DFT results

Calculations on the V_Li (q = 0) defect in LiNbF6 in R-3 (periodic cell with 32 atoms) with DFT-HSE06 yield a theoretical maximum bandgap in the neighbourhood of the Fermi energy of 6.733 eV, a theoretical highest occupied to lowest unoccupied eigenvalue gap of 0.000 eV, a total spin magnetic moment of the cell of 1 μB and a highest spin moment of any atom of 0.101 μB.
With WC, we obtain for GeTiO4 in P312 (remark: doubtful: it includes the strain energy of another functional's geometry) a formation enthalpy of -2.3 eV per atom.
With DFT-PBE, we obtain for a sheet of Hf2S2TeSe an EA of 5.2 eV.
With DFT (LDA), we obtain for the (111) face of Ag (12.0 Å thick film) a work function of 4.9 eV. When it is measured, the work function is 4.5 eV (single crystal, (111) face, 298 K, UPS secondary electron cutoff).
With DFT-PBE, we obtain for the (001) face of B1 LiCl (10.2 Å thick film) an EA of 1.2 eV.
Calculations on the (100) face of Re2Ni4GaAl in C2/m (7.1 Å thick film) with DFT-PBEsol yield a theoretical band gap of 0.0 eV.
Calculations on the (111) face of C in Fd-3m (H-terminated 8.2 Å slab) with DFT-PBEsol yield a theoretical smallest valence-to-conduction band gap at the same k-point of 2.840 eV. Experimentally, bulk C (diamond, Fd-3m) has a smallest direct gap of 7.02 eV (single crystal, 295 K, reflectance).
Calculations on the (100) face of ZrTiGe2Si2 in C2 (4.4 Å thick film) with DFT-r2SCAN yield an average nearest-neighbor distance of 2.500 Å, a height difference between the highest and lowest nuclei in the film of 2.840 Å and a minimum nearest-neighbour distance of 2.402 Å.
Calculations on the V_C (q = 0) defect (site 2 of 4) in Ti3Ta3Al2C4 in P3m1 (48-atom supercell, elemental reference states) with MACE-MPA-0 (machine-learned potential) yield an E_form of 2.3 eV.
With optB88-vdW, we obtain for the (11-20) face of SnGeSeTe in R3m (4.2 Å thick film) an EA of 4.1 eV.
With DFT-PBEsol, we obtain for a neutral Sc-on-Ga antisite in ScInGa2O6 in P-3m1 (30-atom cell, from the pure elements) an E_form of -3.8 eV.
With DFT (LDA), we obtain for KNa2N9 in C2/m an electron effective mass m* of 1.10 mₑ.
Calculations on the V_Hf (q = 0) defect in HfNBr in Pmmn (periodic cell with 24 atoms) with optB88-vdW (remark: doubtful: the moment doesn't fit the electron count, so bands are partly filled on this k-mesh) yield a total spin magnetic moment of the cell of 3.639 μB and a highest spin moment of any atom of 0.477 μB.
Calculations on the (100) face of HInO2 in Pmn2_1 (6.7 Å thick film) with HSE06@PBE yield a theoretical band gap of 3.1 eV. Experimentally, HInO2 (Pmn21) has an optical gap of 3.7 eV (at an unstated temperature, by diffuse reflectance, on a powder).
Calculations on the (10-10) surface of Mg5In in P-62m (14.4 Å film) with revPBE yield a work function of 2.9 eV.
Calculations on Ca2SbBr in P-6m2 with PBE+D3(BJ) (remark: doubtful: it includes the strain energy of another functional's geometry) yield a formation enthalpy of -1.3 eV per atom.
With SevenNet-0 (machine-learned potential), we obtain for GdY5 in Pm a volume of 33 A^3/atom.
Calculations on the (001) face of AlSc2N3 in I4/mmm (13.1 Å thick film) with r2SCAN+rVV10 (remark: doubtful: it includes the strain energy of another functional's geometry) yield a surface energy of 1.3 J m⁻².
Calculations on the (010) face of TaIrSi in Pnma (5.7 Å thick film) with DFT-r2SCAN yield a density of states within about 0.2 eV of the Fermi energy of 0.562 states/eV per atom.
With HSE06@PBE, we obtain for the (100) face of CaLaAlO4 in I4mm (9.3 Å thick film) a theoretical band gap of 4.2 eV.
With DFT-PBE, we obtain for the (100) face of TaNbCTe in Imm2 (9.6 Å thick film) a work function of 4.3 eV.
With DFT-PBEsol, we obtain for NbCrC in P4/nmm a volume of 11 A^3/atom.
Calculations on the H_i (q = 0) defect in Ti3WCN in Imm2 (30-atom supercell, elemental reference states) with BLYP (remark: doubtful: it includes the strain energy of another functional's geometry) yield an E_form of -0.3 eV.
With DFT-PBEsol, we obtain for the (0001) face of low quartz (SiO2) (5.4 Å thick film) an average nearest-neighbor distance of 1.578 Å, a height difference between the highest and lowest nuclei in the film of 4.479 Å and a minimum nearest-neighbour distance of 1.525 Å.
With DFT-HSE06, we obtain for ferroelectric LiNbO3 in R3c a theoretical maximum bandgap in the neighbourhood of the Fermi energy of 4.882 eV and a theoretical highest occupied to lowest unoccupied eigenvalue gap of 4.882 eV. As measured, it has an optical gap of 3.68 eV (direct, stoichiometric composition).
With DFT-PBE, we obtain for the (100) face of Pb3Sn2SeTe4 in I4mm (8.9 Å thick film) (remark: doubtful: it includes the strain energy of another functional's geometry) a surface energy of 0.2 J m⁻².
With DFT-PBE, we obtain for the Ge_Ga defect in ScInGaN3 in P3m1 (1 of 4 replaced) an a of 3.441 Å, a lattice parameter c of 8.366 Å, an avg. dopant–NN distance (4 neighbors) of 1.978 Å and a change in cell volume per atom of 0.903 %.
With DFT-PBEsol, we obtain for the Co_Ag defect in RbAgO in I4/mmm (1 of 12 replaced) an a of 9.900 Å, a lattice parameter c of 5.782 Å, an avg. dopant–NN distance (2 neighbors) of 1.750 Å and a change in cell volume per atom of -0.931 %.
With DFT-r2SCAN, we obtain for the (110) face of PdAsSe in P2_13 (4.3 Å thick film) an ionization energy of 5.1 eV.
With revPBE, we obtain for Ca2Mn3O8 in C2/m (remark: doubtful: it includes the strain energy of another functional's geometry) a formation enthalpy of -2.1 eV per atom.
With DFT-PBEsol, we obtain for Fe6Co5Ni in Cmmm a density of states within about 0.4 eV of the Fermi energy of 0.947 states/eV per atom, a spin polarisation near the Fermi level of -66.05 % and a highest spin moment of any atom of 2.705 μB.
Calculations on Sr2CoH6 in Fm-3m with DFT (LDA) yield a density of states within about 0.2 eV of the Fermi energy of 0.175 states/eV per atom.